First-principles data

MgCuO2 (space group P-6m2) by PBE → volume 11.2 Å³ per atom
TaNbC₂ (space group Pmm2) by PBEsol → volume 11.3 Å³ per atom
monoclinic ZrO2 (space group P21/c), -0.75% biaxial strain in the (001) plane by rigid-ion Morse (force field) → volume 11.7 Å³ per atom [observed: unstrained ZrO2 (P21/c): volume 11.70 Å³/atom (diffraction)]
Y₂MnFeO₆ (space group P4/mmm) by PBE → volume 10.9 Å³ per atom
Mo₄AlC₃ (space group P6₃/mmc) by PET-OMat-S (machine-learned potential) → volume 12.0 Å³ per atom
ZnSO4 (space group F-43m), at 4.5 GPa by PBE → volume 19.2 Å³ per atom [observed: ZnSO4 (Pnma) at ambient pressure: volume 11.48 Å³/atom (diffraction)]
InGaAl₂N₄ (space group P-42m), +4.5% (100) biaxial strain by MACE-MPA-0 (machine-learned potential) → volume 12.4 Å³ per atom
KFeSe2 (space group C2/c), +2% biaxial strain in the (001) plane by SevenNet-l3i5 (machine-learned potential) → volume 28.6 Å³ per atom
AlB₇N₈ (space group Cmm2), [100] axis strained uniaxially by -1% by GFN1-xTB (tight binding) → volume 10.2 Å³ per atom
Nb₂W₅ (space group C2/m) by PBEsol → volume 16.1 Å³ per atom
BaCaSb₄O₁₂ (space group P-31m), -1.6% (0001) biaxial strain by MACE-MPA-0+D3(BJ) (machine-learned potential) → volume 14.5 Å³ per atom
InAlP₂ (space group P-4m2) by PET-MAD-S 1.6 (machine-learned potential) → volume 23.0 Å³ per atom